Computed values

YAl2Si2 (P-3m1), at 6 GPa / DFT-PBEsol / volume: 18.4 Å³/atom [measured: YAl2Si2 (P-3m1) at ambient pressure: volume = 20.06 Å³/atom (diffraction)]
Al₆N₅P (P3m1) / DFT-PBEsol / volume: 11.7 Å³/atom
TiNiGe (Pnma), P = 6 GPa / PET-OMat-S+D3(BJ) (machine-learned potential) / volume: 13.0 Å³/atom
Zn2SSe (P3m1) / DFT (r2SCAN) / volume: 21.1 Å³/atom
WMoS4 (P-6m2), +1.5% uniaxial strain along [0001] / rev-vdW-DF2 / volume: 18.2 Å³/atom
LiDyS₂ (R-3m) / PET-OMat-S (machine-learned potential) / volume: 20.4 Å³/atom
ZrSi₂O₆ (C222), P = 3 GPa / DFT-PBEsol / volume: 16.7 Å³/atom
ordered Hf₀.₅Ti₀.₅O₂ (P2/c), ε_[001] = +0.5%, uniaxial / MACE-MPA-0 (machine-learned potential) / volume: 11.3 Å³/atom